* Sn2WMoS8 (P-6m2, #187): MS2 calculated energy gap between occupied and unoccupied states 0.043 eV
* VCrPd14 (P4/mmm, #123), neutral Pd vacancy defect (site 4 of 5), 32-atom simulation cell: HSE06 D(E) averaged from about 0.4 eV below to about 0.4 eV above EF 0.588 states/eV per atom, spin polarisation near the Fermi level 39.46 %, largest on-site spin moment 3.444 Bohr magnetons
* NbVMo3 (Cmcm, #63): PET-MAD-S 1.6 (machine-learned potential) lowest zone-center optical phonon frequency (negative if imaginary) 100.8 cm⁻¹
* PdAu9Ag2 (P4/mmm, #123): vdW-DF2 D(E) averaged from about 0.4 eV below to about 0.4 eV above EF 0.295 states/eV per atom
* Y4N3 (I4/mmm, #139): r2SCAN E_f -1.6 eV/atom
* A15 Cr (111) surface, t_film = 4.2 Å: PBEsol+DMFT maximum PM-phase persistent d-shell moment 4.526 Bohr magnetons, maximum short-time (τ = 0) d-shell moment 4.587 Bohr magnetons
* InGaZnO4 (R3m), Ir substituting for In, 1 in 7: r2SCAN cell parameter a 3.302 angstrom, unit-cell edge length c 25.68 angstrom, mean dopant–neighbour distance over the 6 closest atoms 2.084 angstrom, ΔV_atom/V_atom -0.821 %
* SrCa5S6 (C2/m, #12), Bi on the S site (site 1 of 2), substitution level 1/18: DD-PBE0 calculated energy gap between occupied and unoccupied states 1.239 eV, net spin magnetisation per cell 1 Bohr magnetons, largest on-site spin moment 0.372 Bohr magnetons
* YNiSi (I41md, #109), neutral Y vacancy defect, 30-atom cell, μi = μi(pure element): r2SCAN defect formation energy 4.8 eV
* MnO (R-3m, #166), neutral Mn vacancy defect, (0001)-oriented, in-plane biaxial strain of -3.6%, supercell size 28 atoms: AM05+U calculated widest band gap in the vicinity of the Fermi level 1.895 eV, calculated energy gap between occupied and unoccupied states 0.000 eV; vs experimental value: undoped MnO (Fm-3m): band gap = 3.9 eV
* PdAu3 (Pmm2, #25), neutral Pd vacancy defect, 32-atom simulation cell: r2SCAN D(E) averaged from about 0.4 eV below to about 0.4 eV above EF 0.331 states/eV per atom
* Na6MgSn2 (C2/m, #12): r2SCAN D(E) averaged from about 0.2 eV below to about 0.2 eV above EF 0.050 states/eV per atom
* Mo3VS4Te4 (Imm2, #44), neutral Mo vacancy defect (4-fold site), 24-atom simulation cell: HSE06 D(E) averaged from about 0.4 eV below to about 0.4 eV above EF 0.165 states/eV per atom
* AgMnBr3 (C2/m, #12), Hg on the Ag site, x_Hg = 16.7%: PBEsol net spin magnetisation per cell 29 Bohr magnetons, largest on-site spin moment 4.446 Bohr magnetons
* BaPtAl6 (P4/mmm, #123), neutral antisite Al on the Pt sublattice, 32-atom simulation cell: r2SCAN mean radial displacement of the defect's first coordination shell (positive outward) 0.125 angstrom, maximum change in position of a host atom 0.126 angstrom
* LiLa2MoO6 (P21/c, #14), neutral Mo vacancy defect, 40-atom cell, μi = μi(pure element): PBEsol defect formation energy 6.4 eV
* MgAu8Ga2 (100) surface (C2/m, #12), t_film = 14.2 Å: PBEsol E_vac − EF 4.6 eV
* Ca2CdBi2 (Cmc21), (100) surface, 4.7 Å film: HSE03+SOC calculated energy band gap 0.6 eV
* BaSi2 (010) surface (C2/m, #12), t_film = 10.4 Å: HSE06 D(E) averaged from about 0.2 eV below to about 0.2 eV above EF 0.197 states/eV per atom
* LaTi2Ga4, (100) film, about 14 Å thick (on the ordered crystal's own axes), with Zn for the outermost Ga: HSE06 calculated energy band gap 0.0 eV
* Ta3NbZn4 (I4mm, #107): mBEEF D(E) averaged from about 0.4 eV below to about 0.4 eV above EF 0.774 states/eV per atom, mixing enthalpy with respect to P4/nmm TaZn and P4/nmm NbZn -0.335 meV per atom
* ScPtIn2 (100) surface (I4/mmm, #139), t_film = 11.2 Å: LDA D(E) averaged from about 0.2 eV below to about 0.2 eV above EF 0.589 states/eV per atom
* AuIn, thin film exposing the (001) face, thickness ≈ 13 Å, Sn substituted for the outermost In: MVS (remark: doubtful) D(E) averaged from about 0.2 eV below to about 0.2 eV above EF 0.388 states/eV per atom
* Ga7AlSb8 (Amm2, #38), Ge on the Ga site (site 3 of 4), substitution level 1/14: PBEsol calculated energy gap between occupied and unoccupied states 0.000 eV